Simulation summary

According to rev-vdW-DF2, VBr3 (R-3) (remark: open d shells are described poorly without a U; only collinear orders in a small cell were searched) has a total magnetic moment per formula unit of 2 μ_B and a maximum on-site magnetic moment of 1.95 μ_B. According to r²SCAN+rVV10//rev-vdW-DF2, VO3 (C2/m) (remark: has imaginary modes; open d shells are described poorly without a U; only collinear orders in a small cell were searched) has a total magnetic moment per formula unit of 0.50 μ_B and a maximum on-site magnetic moment of 0.99 μ_B. According to rev-vdW-DF2, VBr2 (C2/m) (remark: open d shells are described poorly without a U; only collinear orders in a small cell were searched) has a total magnetic moment per formula unit of 0.00 μ_B and a maximum on-site magnetic moment of 2.60 μ_B. According to r²SCAN+rVV10//rev-vdW-DF2, WOF3 (P212121) (remark: open d shells are described poorly without a U; only collinear orders in a small cell were searched) has a total magnetic moment per formula unit of 1 μ_B and a maximum on-site magnetic moment of 0.86 μ_B. According to RPBE//rev-vdW-DF2, W17O47 (P2/m) (remark: open d shells are described poorly without a U; only collinear orders in a small cell were searched) has a total magnetic moment per formula unit of 1.42 μ_B and a maximum on-site magnetic moment of 0.33 μ_B. At the rev-vdW-DF2 level, VCl3 (R-3) (remark: has imaginary modes; open d shells are described poorly without a U; only collinear orders in a small cell were searched) shows a total magnetic moment per formula unit of 2 μ_B and a maximum on-site magnetic moment of 1.86 μ_B. At the rev-vdW-DF2 level, monoclinic CuF2 (remark: open d shells are described poorly without a U; only collinear orders in a small cell were searched) shows a total magnetic moment per formula unit of 0.00 μ_B and a maximum on-site magnetic moment of 0.60 μ_B. Measurements on it find an ordered moment of 0.75 μB (monoclinic distorted rutile, for Cu, neutron powder diffraction). At the rev-vdW-DF2 level, Sc7Cl10 (C2/m) (remark: has imaginary modes; open d shells are described poorly without a U; only collinear orders in a small cell were searched) shows a total magnetic moment per formula unit of 0.10 μ_B and a maximum on-site magnetic moment of 0.10 μ_B. According to rev-vdW-DF2, Nb2F5 (Im-3m) (remark: has imaginary modes; open d shells are described poorly without a U; only collinear orders in a small cell were searched) has a total magnetic moment per formula unit of 0.33 μ_B and a maximum on-site magnetic moment of 0.12 μ_B. According to r²SCAN+rVV10//rev-vdW-DF2, rhombohedral B13N2 (remark: has imaginary modes; only collinear orders in a small cell were searched) has a total magnetic moment per formula unit of 1 μ_B and a maximum on-site magnetic moment of 0.43 μ_B. At the optB88-vdW//rev-vdW-DF2 level, β-MoCl3 (remark: open d shells are described poorly without a U; only collinear orders in a small cell were searched) shows a total magnetic moment per formula unit of 0.00 μ_B and a maximum on-site magnetic moment of 1.24 μ_B. According to RPBE//rev-vdW-DF2, Sc5Cl8 (C2/m) (remark: has imaginary modes; open d shells are described poorly without a U; only collinear orders in a small cell were searched) has a total magnetic moment per formula unit of 0.43 μ_B and a maximum on-site magnetic moment of 0.33 μ_B. At the optB88-vdW//rev-vdW-DF2 level, Co3B (Pnma) (remark: a lower electronic state may exist; only collinear orders in a small cell were searched) shows a total magnetic moment per formula unit of 3.4 μ_B and a maximum on-site magnetic moment of 1.18 μ_B. When it is measured, the ordered moment is 1.116 μB (for Co, saturation magnetization). According to rev-vdW-DF2, MoI3 (P63/mcm) (remark: has imaginary modes; open d shells are described poorly without a U; only collinear orders in a small cell were searched) has a total magnetic moment per formula unit of 0.00 μ_B and a maximum on-site magnetic moment of 2.00 μ_B. According to optB88-vdW//rev-vdW-DF2, Cu4O3 (Fddd) (remark: open d shells are described poorly without a U; only collinear orders in a small cell were searched) has a total magnetic moment per formula unit of 0.00 μ_B and a maximum on-site magnetic moment of 0.39 μ_B. As measured, Cu4O3 (I41/amd) has an ordered moment of 0.46 μB (single crystal, for Cu, single-crystal neutron diffraction). At the RPBE//rev-vdW-DF2 level, MoCl5 (P-1) (remark: has imaginary modes; open d shells are described poorly without a U; only collinear orders in a small cell were searched) shows a total magnetic moment per formula unit of 1 μ_B and a maximum on-site magnetic moment of 0.84 μ_B. According to RPBE//rev-vdW-DF2, VO2(R) (remark: has imaginary modes; open d shells are described poorly without a U; only collinear orders in a small cell were searched) has a total magnetic moment per formula unit of 1 μ_B and a maximum on-site magnetic moment of 1.02 μ_B. According to RPBE//rev-vdW-DF2, WOI3 (Pnnm) (remark: open d shells are described poorly without a U; only collinear orders in a small cell were searched) has a total magnetic moment per formula unit of 0.00 μ_B and a maximum on-site magnetic moment of 0.72 μ_B. According to RPBE//rev-vdW-DF2, ZrBr3 (P63/mcm) (remark: has imaginary modes; open d shells are described poorly without a U; only collinear orders in a small cell were searched) has a total magnetic moment per formula unit of 0.14 μ_B and a maximum on-site magnetic moment of 0.11 μ_B. According to r²SCAN+rVV10//rev-vdW-DF2, PdF3 (R-3c) (remark: open d shells are described poorly without a U; only collinear orders in a small cell were searched) has a total magnetic moment per formula unit of 1 μ_B and a maximum on-site magnetic moment of 0.77 μ_B. When PdF3 (R-3) is measured, the ordered moment is 1.75 μB (powder, for Pd, neutron diffraction). According to optB88-vdW//rev-vdW-DF2, V6O13 (C2/m) (remark: open d shells are described poorly without a U; only collinear orders in a small cell were searched) has a total magnetic moment per formula unit of 3.94 μ_B and a maximum on-site magnetic moment of 0.91 μ_B. According to optB88-vdW//rev-vdW-DF2, NiO (R-3m) (remark: open d shells are described poorly without a U; only collinear orders in a small cell were searched) has a total magnetic moment per formula unit of 0.00 μ_B and a maximum on-site magnetic moment of 1.33 μ_B. As measured, NiO (R-3m) has an ordered moment of 1.8 μB (NaCl type, rhombohedrally distorted, for Ni). At the r²SCAN+rVV10//rev-vdW-DF2 level, orthorhombic IrF6 (remark: open d shells are described poorly without a U; only collinear orders in a small cell were searched) shows a total magnetic moment per formula unit of 0.00 μ_B and a maximum on-site magnetic moment of 1.71 μ_B. At the rev-vdW-DF2 level, α-Co (P63/mmc) (remark: only collinear orders in a small cell were searched) shows a total magnetic moment per formula unit of 1.58 μ_B and a maximum on-site magnetic moment of 1.58 μ_B. Experimentally, it has an ordered moment of 1.71 μB (powder, for Co).